K2SeS2O6 (P21/c): calculated and measured properties

### Volume
| source | value | notes |
|---|---|---|
| DFT-r2SCAN | 18.57 Å³/atom | calculated |
| measured | 18.40 Å³/atom | diffraction |

### Density
| source | value | notes |
|---|---|---|
| DFT-r2SCAN | 2.58 g/cm³ | calculated |
| measured | 2.56 g/cm³ | monoclinic |